Simulation summary

compound	symmetry	system	functional	remark	highest-frequency Γ mode without LO–TO splitting [1/cm]	experiment
Ta₅W₂	R3̄m, no. 166	-	PBEsol	without LO-TO splitting	187	-
Fe₅Ni₂	C2/m, no. 12	-	EAM (force field)	without LO-TO splitting	302	-
TaCo2	Fd-3m	-	rVV10	without LO-TO splitting	364	-
Ba2NbIrO6	Fm-3m	-	PBEsol	without LO-TO splitting	780	-
bunsenite (NiO)	-	+0.8% equibiaxial strain in (001)	PBEsol	not the ground state; doubtful; without LO-TO splitting	359	NiO (Fm-3m): highest zone-centre phonon = 399 cm⁻¹ (at room temperature, by infrared reflectivity, on a single crystal)
Cu₂InS₄Sc	P222₁, no. 17	-	MACE-MPA-0 (machine-learned potential)	without LO-TO splitting	338	-
Sc2Rh4SnGe	P4/nmm	-	HSE06	without LO-TO splitting	306	-
ClPSe	P2₁/m, no. 11	-	vdW-DF2	without LO-TO splitting	332	-
C8H10	Pbca	-	HSE06+D3	without LO-TO splitting	3441	-
C₂H₉N₄Te₄P	Cc, no. 9	at a pressure of 2.5 GPa	rVV10	without LO-TO splitting	3416	-
BaCuGe₂	R3̄m, no. 166	-	MACE-MPA-0 (machine-learned potential)	without LO-TO splitting	157	-
Co₂FeIr₂MnPb₂	P4̄m2, no. 115	-	PET-OMat-S (machine-learned potential)	without LO-TO splitting	195	-